When cubic ordered Zr₃In₀.₅Ga₀.₅ [Pm3̄] is calculated with r2SCAN, the electron-phonon coupling strength λ is 0.634 and the electron mean free path (EMFP) at 300 K is 2.842 nm.
When orthorhombic LaAgOS [Cmme] is calculated with PBEsol, the formation energy from the elements is -2.06 eV/atom.
We ran EAM (force field) on tetragonal AgAuAl₂ [P4mm] (remark: doubtful: it relaxed to a cell whose proportions differ from the given one's by over 8%) and found that its frequency of the highest optical mode at Γ in the computed cell is 234.4 cm⁻¹.
We ran PBEsol on tetragonal Hf₂Si [I4/mcm] (uniaxial strain ∥ [110]: +2%) and found that its electronic DOS in a window of about ±0.2 eV centered on the Fermi energy is 0.401 states/eV per atom, its E(ε) − E(0) is 5.117 meV per atom and its longitudinal stress in uniaxial tension (+) or compression (−) is 4.487 GPa.
We ran vdW-DF3-opt1 on rhombohedral Cd₂NH [R3̄m] and found that its frequency of the lowest Γ-point optical mode (negative values denote imaginary frequencies) is -545.7 cm⁻¹.
We ran mBEEF on cubic ordered MgTe₀.₂₅Se₀.₇₅ [Pm3̄m] (-2% biaxial strain parallel to (111)) and found that its E(ε) − E(0) is 8.031 meV per atom and its mean in-plane stress (negative in compression) is -2.958 GPa.
We ran r2SCAN on trigonal Ni₂CuAl₂ [P3m1] and found that its electronic DOS in a window of about ±0.2 eV centered on the Fermi energy is 0.542 states/eV per atom, its unscreened plasma energy averaged over polarisation directions is 6.198 eV, its in-plane Drude plasma frequency is 6.803 eV, its Drude ħω_p (c-axis component) is 4.764 eV, its direction-averaged ρλ is 8.118 10⁻¹⁶ Ω m² and its bulk resistivity × MFP, basal plane is 7.132 10⁻¹⁶ Ω m².
We ran vdW-DF-C09 on HfZrO4 [I-4m2] (-0.75% biaxial strain in the (001) plane) and found that its E(ε) − E(0) is 1.435 meV per atom and its mean in-plane stress (negative in compression) is -2.146 GPa.
We ran r2SCAN on V2Ru5Ir [Amm2] and found that its average volume per atom is 13.5 Å³/atom.
When hexagonal MgHf₄InC₂ [P6̄m2] is calculated with r2SCAN, the electronic DOS in a window of about ±0.2 eV centered on the Fermi energy is 0.425 states/eV per atom.
We ran PBEsol on rhombohedral Ti₂GaO [R3m] and found that its compression modulus is 168 GPa.
When monoclinic ordered CaTiSn₀.₅Si₀.₅O₅ [C2] is calculated with HSE06, the average volume per atom is 12.4 Å³/atom.
When rhombohedral MgAsO₃ [R3̄] is calculated with r2SCAN+D4 (remark: without LO-TO splitting), the maximum zone-center phonon frequency (no LO-TO splitting) is 698 cm⁻¹.
When 27R-SiC [R3m] (+3% uniaxial strain along [1-100]) is calculated with non-SCC DFTB (tight binding), the average volume per atom is 10.8 Å³/atom. Experiment gives unstrained SiC (27-layer polytype, R3m) a volume of 10.34 Å³/atom (diffraction).
When tetragonal GaAl₂PAs₂ [I4̄m2] is calculated with r2SCAN, the formation energy from the elements is -0.60 eV/atom.
We ran r2SCAN on trigonal Ga₂AlPAs₂ [P3m1] (+0.75% biaxial strain parallel to (0001)) and found that its average volume per atom is 22.2 Å³/atom.
We ran HSE06 on rhombohedral VMo₄ [R3̄m] (remark: without LO-TO splitting) and found that its maximum zone-center phonon frequency (no LO-TO splitting) is 288 cm⁻¹.
When orthorhombic HfPt₂ [Cmcm] is calculated with HSE06, the average volume per atom is 17.1 Å³/atom.
When monoclinic LaAuO₃ [P2₁/m] is calculated with HSE06, the calculated energy gap is 3.34 eV.
When orthorhombic ordered Mg₀.₈Zn₀.₂S₀.₄Se₀.₆ [Imm2] (+0.75% biaxial strain parallel to (001)) is calculated with r2SCAN+D4, the E(ε) − E(0) is 0.449 meV per atom and the mean in-plane stress (negative in compression) is 0.398 GPa.
We ran HSE12s on orthorhombic Ti₂CuB₂ [Cmmm] and found that its calculated energy gap is 0.00 eV.
When cubic AgCuSb [F4̄3m] is calculated with PBEsol+D3(BJ), the electronic DOS in a window of about ±0.4 eV centered on the Fermi energy is 0.372 states/eV per atom.
We ran r2SCAN on NiSe [P42/mmc] and found that its calculated energy gap is 0.00 eV.
We ran SCAN+rVV10 on hexagonal ordered NaZnGe₀.₅Sn₀.₅ [P6̄m2] and found that its formation energy from the elements is -0.09 eV/atom.